Compound  Symmetry  Case  expt.  Method  Remark  Result
tetragonal ClCsITl  P4mm  (110)-oriented surface, 13.7-Å-thick slab  -  PBEsol  -  EA 2.01 eV
Ta2Te2SeS  P3m1  -  -  rev-vdW-DF2  -  E_f -0.62 eV/atom
ordered TiCl1.5Br1.5  -  Pb_Ti center in a sheet, 1-in-8 replacement  -  PET-OMat-S (machine-learned potential)  -  ΔE_sub 1.48 eV
trigonal As2Ga3P  P3m1  -  -  WC  -  calculated max. energy gap near EF 0.467 eV; calculated E_gap (HOMO-LUMO) 0.467 eV
orthorhombic ordered Sc0.5In0.5N  Pmmn  (010)-oriented surface, 4.5-Å-thick slab  -  LDA  -  surface energy 1.15 J/m^2
rhombohedral scandium gallium aluminum oxide (ScGa2AlO6)  R3  -  -  MACE-MPA-0 (machine-learned potential)  -  mean atomic volume 10.1 Å^3/atom
Fe  Im-3m  (111) surface, 12.7 Å film  Fe (α (bcc), Im-3m): mean surface energy 2.2 J/m²  EAM (force field)  -  surface energy 2.00 J/m^2
trigonal Bi5SbSe4Te5  P3m1  -  -  PBE+D3(BJ)  -  E_f -0.28 eV/atom
B20 manganese silicide  P213  (001)-oriented surface, 4.5-Å-thick slab  -  PBE  -  surface energy 2.02 J/m^2
monoclinic cadmium indium gallium sulfide (Cd2InGa3S8)  C2  -  -  LDA  -  hole effective mass (harmonic mean over directions) 0.516 m0
tetragonal lithium nickel phosphide (LiNiP)  P4/nmm  (100)-oriented surface, 3.7-Å-thick slab  -  PBE  -  work function Φ 4.28 eV
Sn3GeS8  P2/m  -  -  PBE+D3(BJ)  -  calculated E_gap 0.88 eV
rhombohedral ordered NaCl0.5Br0.5  R-3m  (11-20)-oriented surface, 10.4-Å-thick slab  -  HSE03  -  calculated lowest direct band-gap energy E_dir 4.755 eV
tetragonal zirconium trialuminide  -  -  volume 17.34 Å³/atom (diffraction)  SevenNet-0 (machine-learned potential)  -  mean atomic volume 17.5 Å^3/atom
rhombohedral indium telluride (In7Te10)  R32  -  -  HSE06@PBE  -  calculated max. energy gap near EF 1.652 eV; calculated E_gap (HOMO-LUMO) 1.652 eV
hexagonal niobium sulfide (Nb3S4)  P63/m  neutral C_i center, Nb-rich environment, 28 atoms per supercell  -  PET-MAD-S 1.6 (machine-learned potential)  -  formation enthalpy 2.34 eV
TiCu  P-6m2  -  -  PET-MAD-S 1.6 (machine-learned potential)  -  elastic tensor component C11 126.8 GPa; elastic tensor component C12 166.0 GPa; elastic tensor component C13 108.7 GPa; elastic tensor component C33 243.4 GPa; elastic tensor component C44 18.24 GPa
trigonal yttrium scandium aluminum nitride (YScAlN3)  P3m1  (11-20)-oriented surface, 9.5-Å-thick slab  -  PET-OMAD-S+D3(BJ) (machine-learned potential)  -  surface energy 2.73 J/m^2
trigonal GaIn3Se2Te2  P3m1  Bi_Te center (site 1 of 2), 1-in-8 replacement  -  r2SCAN+rVV10  doubtful: the moment doesn't fit the electron count, so bands are partly filled on this k-mesh  total spin moment ms of the cell 0.556 μ_B; largest atomic spin magnetic moment 0.235 μ_B
orthorhombic LaScO3  Pnma  neutral La vacancy, 40-atom cell, from the pure elements  -  r2SCAN  doubtful: it includes the strain energy of another functional's geometry  formation enthalpy 13.60 eV
HfSe  -  (11-20) film, about 9 Å thick  -  PBEsol  -  work function Φ 3.61 eV
LaAu  Cmcm  (010) surface, 17.0 Å film  -  PBEsol  -  surface energy 0.82 J/m^2
orthorhombic AsIn4P2Sb  Pmm2  -  -  PBEsol  -  E_f -0.14 eV/atom
rhombohedral As2BeGe  R3m  -  -  RPBE  doubtful  bulk modulus B 60 GPa
hexagonal ordered Ta0.25Nb0.75N  P-6m2  F_N center (next to 3 Nb and 3 Ta), 1-in-16 replacement  -  WC  doubtful: it includes the strain energy of another functional's geometry  ΔE_sub 2.72 eV
Sn3GeSi2N8  Pm  neutral Ge-on-Si antisite (site 2 of 2), 28-atom cell  -  PBE  -  calculated max. energy gap near EF 1.066 eV; calculated E_gap (HOMO-LUMO) 1.066 eV
rhombohedral Ge3SSe3Sn  R3m  neutral V_Ge center (next to 3 S and 3 Se), relative to the pure elements, supercell of 32 atoms  -  RPBE  doubtful: it includes the strain energy of another functional's geometry  formation enthalpy 0.20 eV
spinel In2MnO4  -  neutral In_Mn center, cell size N_atoms = 28  -  PBEsol  doubtful: the moment doesn't fit the electron count, so bands are partly filled on this k-mesh  total spin moment ms of the cell 5.153 μ_B; largest atomic spin magnetic moment 4.372 μ_B
trigonal PtS2Se2Ti  P-3m1  Sc_Ti center, 1-in-4 replacement  -  rev-vdW-DF2  -  a 3.626 Å; cell parameter along the c axis 10.72 Å; doped-site bond distance d_avg, averaged over the 6 nearest neighbours 2.570 Å; relative change in volume per atom 0.165 %
WTiSi2  P-6m2  (010) surface, 7.4 Å film  -  r2SCAN  -  work function Φ 3.92 eV
tetragonal ordered K0.5Na0.5Au  P4/mmm  (110)-oriented surface, 5.3-Å-thick slab  -  RPBE  -  E_vac − E_VBM 2.78 eV
BaSrZrTiO6  I-4  (100) surface, 5.7 Å film  -  PBEsol  -  E_vac − E_VBM 4.97 eV